Calculated properties

Q: What does DFT-r2SCAN give for InI [Cmcm, #63]?
A: The clamped-ion permittivity ε∞ computed with the r2SCAN functional is 8.20.
Measurements on it find an electronic permittivity of 7.7.

Q: What does r2SCAN, from the optical spectrum give for CuS [F-43m, #216]?
A: The free-carrier plasma frequency ωp is 5.86 eV.
When CuS (P63/mmc) is measured, the plasma energy is 4.5 eV (nanostructure, Drude fit).